Simulation summary

Calculations on a (100)-oriented barium zinc oxysulfide surface (Cmcm) (slab thickness = 5.9 Å) with revTPSS yield a calculated electronic band gap of 2.26 eV. Measurements on bulk BaZnOS (Cmcm) find a band gap of 3.9 eV (powder, diffuse reflectance).
Calculations on a (100)-oriented ordered Ge0.25Si0.75 surface (C2) (slab thickness 13.5 Å, H-passivated) with LDA yield a calculated electronic band gap of 0.00 eV.